DFT results

B1 Co3 Y1 (Pm$\bar{3}$m) (spin polarization neglected) was studied in r²SCAN, where its formation energy equals -0.12 eV/atom.
Mn1 N5 Ti4 (I4/m) was studied in r²SCAN, where its formation energy equals -1.66 eV/atom.
Within GGA-PBE, Cs1 Se2 Y1 (P6$_3$/mmc) is found to have a formation energy of -1.75 eV/atom.
As3 Mn4 Na1 (P4/mmm) was studied in r²SCAN, where its formation energy equals -0.49 eV/atom.
In the lab, K2ReCl6 (Fm-3m) shows a formation enthalpy of -1333 kJ/mol (solution thermochemistry). Within r²SCAN, K2ReCl6 (P21/c) is found to have a formation energy of -1.58 eV/atom.
GdGaAl (P63/mmc) was studied in r²SCAN, where its formation energy equals -0.62 eV/atom.
Within GGA-PBE, Ba1 Cs2 Te2 (Cmc2$_1$) is found to have a formation energy of -1.27 eV/atom.
Br2 C3 Hf4 (R$\bar{3}$m) was studied in r2SCAN+rVV10, where its formation energy equals -1.26 eV/atom.
Experiment gives TaB2 (AlB2 type, P6/mmm) a formation enthalpy of -52 kcal/mol (298 K). AlB2-type TaB2 (P6/mmm) (no spin) was studied in GGA-PBE, where its formation energy equals -0.65 eV/atom.
Ca1 N2 Ti1 (I$\bar{4}$2d) was studied in HSEsol, where its formation energy equals -1.51 eV/atom.
Within r2SCAN+rVV10, matlockite-type EuBrF is found to have a formation energy of -3.32 eV/atom.
Cl6 Fe1 Pd1 Tl2 (I4/mmm) was studied in r2SCAN+U+rVV10, where its formation energy equals -0.98 eV/atom.
Be2 F6 Mg1 (I$\bar{4}$2m) was studied in r²SCAN, where its formation energy equals -3.53 eV/atom.
When Al1 N1 (hexagonal, P63mc) is measured, the formation enthalpy is -318 kJ/mol (298.15 K). Within r²SCAN, Al1 N1 (P4$_2$/mnm) is found to have a formation energy of -1.60 eV/atom.
Ba3 Mn4 Ni2 P6 (P$\bar{3}$m1) was studied in r²SCAN, where its formation energy equals -0.84 eV/atom.
Within r²SCAN, lithiated spinel LiTiO$_2$ is found to have a formation energy of -2.83 eV/atom.
Cs2 F6 Fe1 Li1 (Pnnm) was studied in r2SCAN+U, where its formation energy equals -2.96 eV/atom.
In experiments on I1 Sb1 Se1 (Pnma), the formation enthalpy is -22.3 kcal/mol (vapour pressure measurement). Within GGA-PBE, I1 Sb1 Se1 (Pnma) is found to have a formation energy of -0.33 eV/atom.
F7 Li1 Mn2 Ni1 (Imma) was studied in r2SCAN+U, where its formation energy equals -2.72 eV/atom.
Within r2SCAN+rVV10, Mo2 O11 V2 (P$\bar{1}$) is found to have a formation energy of -2.26 eV/atom.
Ce1 Fe1 Ge3 (I4mm) was studied in r²SCAN, where its formation energy equals -0.42 eV/atom.
Within r2SCAN+U, Co1 Cs1 Na1 O3 (Cmcm) is found to have a formation energy of -1.36 eV/atom.
Within r2SCAN+rVV10, Br3 Tl1 Zn1 (Pm$\bar{3}$m) is found to have a formation energy of -0.91 eV/atom.
Within r2SCAN+rVV10, Sm2ZrN2S2 (R-3m) is found to have a formation energy of -1.65 eV/atom.
CsTaSe3 (Cmc21) was studied in r2SCAN+rVV10, where its formation energy equals -1.18 eV/atom.
Within r2SCAN+U, Cr1 Fe1 Na1 O5 (P2$_1$) is found to have a formation energy of -1.75 eV/atom.
Within r²SCAN, Dy2CoCrO6 (P21/c) is found to have a formation energy of -2.94 eV/atom.
Within r2SCAN+rVV10, Cl1 Cu1 Ga2 Se3 (Cm) is found to have a formation energy of -0.73 eV/atom.
Within GGA-PBE, C4 Mo3 Th1 (Pm$\bar{3}$n) (spin polarization neglected) is found to have a formation energy of 0.57 eV/atom.
C2 Er1 Mn1 (Amm2) was studied in r²SCAN, where its formation energy equals -0.39 eV/atom.
Experiment gives Mn3O4 (I41/amd) a formation enthalpy of -1386 kJ/mol (powder, 298.15 K, solid-state cell emf). Within r2SCAN+U+rVV10, hausmannite (Mn$_3$O$_4$) is found to have a formation energy of -2.06 eV/atom.
Within r2SCAN+rVV10, Ag1 K3 S2 (Ibam) is found to have a formation energy of -1.01 eV/atom.